We ran rev-vdW-DF2 on CrClBr2 [C2/m] and found that its volume is 25.2 Å³/atom.
When Pd7SeTe8 [Cm] (dopants far apart) is calculated with DFT (PBEsol), the density of states within about 0.4 eV of the Fermi level is 0.532 states/eV per atom.
When Mg8LaSb6 [R-3] is calculated with PET-OMat-S (machine-learned potential), the volume is 27.9 Å³/atom.
When NiCu3Al [R3m] is calculated with SevenNet-l3i5 (machine-learned potential) (remark: without LO-TO splitting), the highest zone-center phonon frequency is 310 cm-1.
When LaIrIn4 [Pmma] is calculated with DFT (PBEsol) (remark: without LO-TO splitting), the highest zone-center phonon frequency is 234 cm-1.
When the Y5SbBi4(100) surface [Immm] (4.4 Å thick layer) is calculated with HSE06 hybrid DFT, the ionization energy is 4.52 eV.
We ran DFT (PBEsol) on Ti2MoGe2 [P4/mbm] and found that its elastic constant C33 is 239.1 GPa, its elastic constant C44 is 119.2 GPa, its Poisson's ratio (Hill average) is 0.275, its longitudinal speed of sound in a polycrystal is 6.318 km/s, its transverse speed of sound in a polycrystal is 3.520 km/s and its elastic Debye temperature is 470.6 K.
We ran HSE06 hybrid DFT on the InAu5Sb2(100) surface [P21/m] (9.7 Å thick layer) and found that its theoretical band gap is 0.00 eV.
When the N_i⁰ defect in BaCeN2 [P63/mmc] (32 atoms/cell) is calculated with DFT (PBEsol), the largest shift of a host atom is 0.822 Å.
When Sc9NbGe6 [P-6] (dopants close together) is calculated with HSE06 hybrid DFT (remark: doubtful: it includes the strain energy of another functional's geometry), the interaction energy of the pair (negative for attraction) is -0.530 eV.
Measurements on ScCrO3 (Pnma) find a = 5.361, b = 7.385, c = 5.03 Å (1.5 K, neutron powder diffraction, on the paper's own axes). We ran r2SCAN meta-GGA on ScCrO3 [Pnma] (remark: not the ground state) and found that its lattice constant a is 5.359 Å, its lattice constant b is 7.400 Å and its lattice constant c is 5.019 Å.
When the LaSnSe(100) surface [I4/mmm] (8.4 Å thick layer) is calculated with r²SCAN+SOC, the work function is 4.42 eV.